formula  space group  system  theory  remark  result  observed
K5Fe3O6  I-42d  -  PBE+U  -  max. atomic spin moment ms 4.120 μB  -
Ca₆FeMn₃O₁₂  R32  -  PBE+U  -  volume 12 Å^3/atom  -
Ge₉Sn  Imm2  -  DFT-PBEsol  -  density of states within about 0.2 eV of the Fermi energy 0.031 states/eV per atom  -
Co  Fm3̄m  -  DFT (LDA)  -  density of states within about 0.2 eV of the Fermi energy 1.235 states/eV per atom; average electron speed at the Fermi level 3.512 10⁵ m/s; spin polarization near EF -72.03 %; max. atomic spin moment ms 1.612 μB  Co (cubic close-packed (fcc), nanocrystalline, Fm-3m): ordered moment 1.8 μB (film, 21.6 nm, for Co, 300 K, SQUID magnetometry)
InAl5P6  Cm  -  LAK  doubtful  effective mass of electrons 0.36 m_e  -
Te₂W  -  two-dimensional (2D) nanosheet, in-plane εxx = εyy = +0.5%  DFT-PBEsol  -  E_vac − E_CBM 3.6 eV  -
Mg2Cu  P6222  -  PW91  doubtful: it includes the strain energy of another functional's geometry  enthalpy of formation -0.1 eV per atom  Mg2Cu (Fddd): formation enthalpy -28.8 kJ/mol, or -0.0995 eV/atom (298 K)
CoCu  P3m1  -  DFT (r2SCAN)  -  magnetic moment 0.9 μB/atom  -
As₅GaIn₄  Cm  -  PET-OMAD-S (machine-learned potential)  without LO-TO splitting  ω_max(Γ) 238 cm-1  In0.8Ga0.2As (alloy, F-43m): highest zone-centre phonon 250 cm⁻¹ (far-infrared reflectivity)
CoGe  R3̄m  +1% (112̄0) biaxial strain  DFT-PBE  -  magnetic moment 0.2 μB/atom  -
Al2SbAs  P-4m2  -  DFT-PBE  doubtful  static dielectric constant 13  -
Se₃TeZr₂  Cm  +1% (100) biaxial strain  r2SCAN+D3(BJ)  -  total energy per atom referenced to zero strain 1.909 meV per atom; average in-plane stress (tensile positive) 1.180 GPa  -
NbSi₄Zr  Amm2  -  SevenNet-0 (machine-learned potential)  -  bulk modulus B0 147 GPa  -
C₅Hf₆  C2/m  -  SevenNet-0 (machine-learned potential)  -  bulk modulus B0 208 GPa  -
AuCuPb₄Sn₄  C2  -  DFT-PBEsol  -  density of states within about 0.2 eV of the Fermi energy 0.442 states/eV per atom  -
cubic O₃SrTi  Pm3̄m  -  vdW-DF-C09  -  calculated Eg (direct) 2.223 eV  smallest direct gap 3.75 eV (perovskite, ellipsometry)
Al₄InN₅  R3̄m  -  SevenNet-l3i5 (machine-learned potential)  -  Hill-averaged shear modulus GH 129.6 GPa; Young's modulus (Voigt–Reuss–Hill average) 333.2 GPa; elastic constant C11 456.0 GPa; elastic constant C12 172.5 GPa; elastic constant C13 125.9 GPa; elastic constant C33 578.7 GPa  -
GeO₄Zr  Pmn2₁  -1.5% (100) biaxial strain  revPBE  -  hole conductivity effective mass (directional harmonic mean) 1.801 m_e  -
KLiBi2O6  R32  -  TPSS  doubtful: the gap is so narrow that the bands may be inverted  effective mass of electrons 0.94 m_e  -
Ge₃N₈Si₃  R3̄m  -  DFT-PBEsol  -  elastic constant C13 85.33 GPa; elastic constant C33 638.6 GPa; elastic constant C44 180.6 GPa; Poisson's ratio νH in the Hill approximation 0.194; calculated Vickers hardness (empirical relation) 31.01 GPa; polycrystalline P-wave velocity 10.00 km/s  -
hcp Sn  P63/mmc  -  DFT (r2SCAN)  without LO-TO splitting  ω_max(Γ) 91 cm-1  Sn (β-Sn, I41/amd): highest zone-centre phonon 132.5 cm⁻¹ (Γ5 mode, neutron scattering)
BiIn₃O₆  R3  +2.4% (112̄0) biaxial strain  DFT-PBE  doubtful  hole conductivity effective mass (directional harmonic mean) 2.521 m_e  -
AlGaInP₃  Cm  +0.8% (100) biaxial strain  DFT-PBEsol  -  calculated band gap 1.5 eV  -
wurtzite InSb  -  -  DFT (r2SCAN)  without LO-TO splitting  ω_max(Γ) 176 cm-1  InSb (zinc blende, F-43m): highest zone-centre phonon 180 cm⁻¹ (Raman spectroscopy)
Cu₃Fe₃SSe₅  P3m1  -  rev-vdW-DF2  -  volume 19 Å^3/atom  -
K2La2SiC3O12  Pm  +0.75% biaxial strain in the (001) plane  DFT-PBEsol  -  a-axis length 6.382 Å; b lattice parameter 5.331 Å; unit cell dimension c 8.216 Å; density ρ 3.636 g/cm3; average nearest-neighbor distance 1.605 Å; distance from carbon to the closest atom in its first coordination shell 1.272 Å  -
AlBi₃N₄  P4̄3m  -  revPBE  doubtful: the cell is unstable against strain in DFT  elastic constant C11 101.0 GPa; elastic constant C12 85.79 GPa; elastic constant C44 -59.67 GPa  -
S₂V  -  two-dimensional (2D) nanosheet, constrained to the VSe₂ lattice  DFT (r2SCAN)  -  spin polarization near EF 97.64 %; max. atomic spin moment ms 1.244 μB  -
ZnSnO3  R3m  -  rev-vdW-DF2  -  a-axis length 3.415 Å; unit cell dimension c 17.96 Å; density ρ 6.375 g/cm3; average nearest-neighbor distance 2.050 Å; distance from oxygen to the closest atom in its first coordination shell 2.021 Å; largest O–ligand distance in the first coordination shell 2.256 Å  -
Cu₂Ga₂HfO₈Sn  Imm2  -  WC  -  magnetic moment 0.0 μB/atom  -
Al₂GaN₄Sc  Cm  uniaxially strained by -4.5% along [010]  DFT-PBE  -  volume 12 Å^3/atom  -
Ga₂In₃P₅  R3m  -  GFN1-xTB (tight binding)  -  bulk modulus B0 70 GPa  -